First-principles data

HgCu<sub>2</sub>GeS<sub>2</sub>Te<sub>2</sub> (Fmm2) | r2SCAN | V/N: 24 A^3/atom
Ag<sub>2</sub>GeSSe<sub>2</sub> (Cmc2<sub>1</sub>) | PBEsol | V/N: 24 A^3/atom
KO<sub>3</sub>Br (R3m) | r2SCAN | V/N: 17 A^3/atom; vs observed: volume = 16.95 Å³/atom (diffraction)
intermetallic CoFePd<sub>3</sub>Ni<sub>3</sub> (P4mm) | PBEsol | V/N: 12 A^3/atom
intermetallic Cu<sub>2</sub>Pd<sub>8</sub>Pt (C2/m) | PBEsol | V/N: 14 A^3/atom
FeCoHfSi<sub>2</sub> (iron cobalt hafnium silicide) (I-4m2) | PET-OMat-S (machine-learned potential) | V/N: 13 A^3/atom
Ta<sub>2</sub>LuLaN<sub>4</sub>O<sub>2</sub> (Fmm2) | MACE-MPA-0 (machine-learned potential) | V/N: 13 A^3/atom
Mo<sub>2</sub>NbTaS<sub>7</sub>Se (Cm) | r²SCAN+D3(BJ) | V/N: 19 A^3/atom